First-principles data

Compound, Space group, Case, experimental value, Theory, Remark, Mean atomic volume [Å³/atom]
ZrO2, No. 137, -, volume = 11.16 Å³/atom (diffraction), DFT-PBEsol, -, 11.1
InTe, No. 71, -, InTe (Fm-3m): volume = 29.22 Å³/atom (diffraction), PET-OMAD-S (machine-learned potential), -, 29.0
V2MoN3, R32, -, -, PET-MAD-S 1.6 (machine-learned potential), -, 9.1
cubic TiAl3, -, -, -, BEEF-vdW, -, 15.7
SrCaZn4Bi4, No. 12, -, -, DFT-HSE06, -, 28.6
Cu2Ge, No. 225, -, -, WC, -, 14.9
Ta6GeSi2, No. 189, -, -, HSEsol, -, 16.1
VCoGe, No. 194, -1.6% biaxial strain in the (0001) plane, -, DFT-PBEsol, -, 11.9
Al4CO4, Cmc21, +1.5% uniaxial strain along [001], unstrained Al4CO4 (Cmc21): volume = 12.46 Å³/atom (diffraction), DFT-r2SCAN, -, 12.5
rhombohedral S, -, at 2 GPa, "S (R-3) at ambient pressure: volume = 23.56 Å³/atom (183 K, diffraction)", HSE06+D3, -, 21.7
ScZrN, No. 187, -, -, DFT (LDA), -, 15.1
Sc2Pt4ZnCd, No. 65, -, -, DFT-r2SCAN, -, 16.3
Sc4Zr, I4/m, -, -, DFT-PBEsol, -, 23.1
TiMoPtNi, Pmmm, -, -, PET-OMat-S (machine-learned potential), -, 14.3
ZrTiSn2C4, P3m1, -, -, DFT-PBEsol, -, 15.3
Zr2TiCu, No. 131, -, -, r2SCAN+SOC, -, 18.5
LaYBi2, No. 12, -, -, MACE-MPA-0 (machine-learned potential), -, 34.4
Mg2CdZnTe4, No. 115, at 6 GPa, -, SevenNet-0 (machine-learned potential), -, 29.7
CaMgLuWO6, No. 8, -, -, r2SCAN+D3(BJ), -, 12.1
LaMg, No. 63, -, LaMg (Pm-3m): volume = 31.05 Å³/atom (diffraction), MACE-MPA-0 (machine-learned potential), doubtful: it relaxed to a cell whose proportions differ from the given one's by over 8%, 32.2
Cr3N, No. 187, -, -, PET-OMat-S (machine-learned potential), -, 10.1
monoclinic Ga2Se3, -, -, volume = 24.56 Å³/atom (diffraction), OFR2, -, 24.3
SrPtWO6, No. 149, -, -, DFT-HSE06, -, 14.1
SrCaSb2N2, No. 6, -, -, PET-OMAD-S (machine-learned potential), -, 21.8
Ca4Si2Se7S, No. 6, -, -, PET-OMat-S (machine-learned potential), -, 26.1
L12 Fe3Ga, -, -, volume = 12.67 Å³/atom (diffraction), HSEsol, -, 12.2
Ge3Pb5, R3m, -, -, DFT-HSE06, -, 34.2
B5N3PAs, No. 44, +3% biaxial strain in the (100) plane, -, DFT-PBEsol, -, 8.7
LiH2PO3S, No. 8, -, -, MS0, -, 12.1
PdNiGe, P4/nmm, -, -, BEEF-vdW, -, 14.1
BaIr2Cu, No. 160, -, -, DFT-HSE06, -, 22.5
Pd3WSe5, No. 146, -, -, DFT-r2SCAN, -, 19.2